Calculated properties

| Crystal | Space group | Case | Method | Remark | Valence band maximum below the vacuum level [eV] | lab value |
|---|---|---|---|---|---|---|
| WSeTe | P-3m1 | two-dimensional (2D) nanosheet, 2 layers | PBE+rVV10L | doubtful | 5.35 | - |
| Cs2NaInCl6 | Fm-3m | (110) surface, 14.8 Å film | r2SCAN | - | 7.17 | - |
| W2SSe3 | P2/m | two-dimensional (2D) nanosheet, 1 layer | LDA | doubtful | 5.32 | - |
| AlBNP | P3m1 | (11-20) facet, 7.9 Å film | HSE06@PBE | - | 5.64 | - |
| InAlAsSb | P3m1 | (11-20) facet, 8.5 Å film | PBEsol | - | 4.96 | - |
| Cd2PCl | P3m1 | (11-20) surface, 8.6 Å film | LDA | - | 5.54 | - |
| Ge5SSeTe3 | Cm | (010) surface, 4.1 Å film | PBE | - | 4.86 | - |
| Ca3BN3 | P4/mmm | (110) facet, 12.5 Å film | revPBE+D3(BJ) | - | 2.52 | - |
| GeSi2 | P3m1 | (11-20) facet, 3.9 Å film, hydrogen-capped | HSEsol | - | 5.49 | - |
| titanium dioxide-II | - | (001) facet, 4.9 Å film | HSE06 | - | 8.03 | TiO2 (P42/mnm): ionisation energy = 7.36 eV (single crystal, (001) face, photoelectron spectroscopy) |
| HfSnS4 | P2/m | two-dimensional (2D) nanosheet, 2 layers | rSCAN | - | 6.95 | - |
| lead telluride | - | two-dimensional (2D) nanosheet | rev-vdW-DF2 | - | 4.33 | - |
| CdP2SnS6 | R-3 | two-dimensional (2D) nanosheet, 2 layers | PBE+D2 | - | 5.62 | - |
| 4H-zinc sulphide | - | (11-20) facet, 7.6 Å film | PBEsol | - | 6.18 | ZnS (phase not stated): ionisation energy = 7.6 eV |
| Cu2NI | C2 | (100) facet, 4.7 Å film | PBEsol | - | 5.38 | - |
| NaAlO2 | Pna21 | (010) surface, 3.5 Å film | AM05 | - | 5.24 | - |